Simulation summary

When molybdenum diphosphide (space group Cmc21) is calculated with optB86b-vdW (remark: doubtful: it includes the strain energy of another functional's geometry), the E_f is -0.56 eV/atom.
We ran HSE06 on Al2In8AsPSb8 (space group C222) and found that its theoretical E_gap is 0.54 eV.
When Hf3Y4Si3O18 (space group Cm) (fixed Y4Hf3Ti3O18 cell) is calculated with r²SCAN (remark: doubtful), the hole effective mass (harmonic mean over directions) is 2.147 m₀.
In the lab, unstrained CdTe (F-43m) shows a volume of 34.01 Å³/atom (diffraction). When rock-salt cadmium telluride (space group Fm-3m) (-0.75% (111) biaxial strain) is calculated with PET-MAD-S 1.6 (machine-learned potential), the V/N is 28.0 Å³/atom.
We ran GGA-PBEsol on PbGaPt2Ca (space group P4/nmm) (remark: without LO-TO splitting) and found that its highest optical phonon frequency at Γ is 205 cm-1.
When Sc4Ba3O9 (space group R-3) (-3% (0001) biaxial strain) is calculated with r²SCAN, the energy difference ΔE with respect to the unstrained lattice is 26.92 meV/atom and the average in-plane normal stress (+ tensile, − compressive) is -9.860 GPa.
We ran GW (G₀W₀@PBE) on cobalt sulfarsenide (space group P213) and found that its theoretical minimum vertical band gap is 1.417 eV.
When As2SSe2 (space group R-3m) (uniaxial strain ε = +2.4% along [11-20]) is calculated with PET-OMat-S+D3(BJ) (machine-learned potential), the energy difference ΔE with respect to the unstrained lattice is 3.088 meV/atom and the σ (uniaxial, tension positive) is 1.877 GPa.
When AgZrHfMg (space group P4mm) is calculated with HSE06 (remark: doubtful: it includes the strain energy of another functional's geometry), the E_f is -0.12 eV/atom.
When HfOCl2 (space group R3m) (0.5 GPa) is calculated with LDA, the V/N is 17.1 Å³/atom.
When BiSn4Cu2Ni6Sb (space group P1) (fixed Ni6Au2Sn4BiSb cell) is calculated with r²SCAN, the N(E) within ~0.4 eV of E_F is 0.472 states/eV per atom.
When V2ZrSe4Te2 (space group P3m1) is calculated with PBEsol+DMFT, the highest long-lived on-site d-electron moment in the paramagnetic (PM) phase is 1.205 μ_B, the largest instantaneous d-shell moment m_inst is 2.108 μ_B and the quasiparticle mass renormalisation is 2.038.
When Nb2V3Mo2 (space group R-3m) is calculated with HSE12s, the theoretical E_gap is 0.00 eV.
We ran MACE-MPA-0+D3(BJ) (machine-learned potential) on Ga7AlTeSe7 (space group P3m1) and found that its elastic stiffness constant C44 is 13.88 GPa and its Hill-averaged Poisson ratio is 0.262.
When SrSiV2O8 (space group P-3m1) is calculated with GGA-PBEsol (remark: doubtful: the cell's symmetry or starting geometry may have kept it from a lower structure), the hole effective mass (harmonic mean over directions) is 1.780 m₀.
We ran MACE-MPA-0 (machine-learned potential) on Al4Ni2IrCu (space group Pmm2) and found that its E_f is -0.62 eV/atom.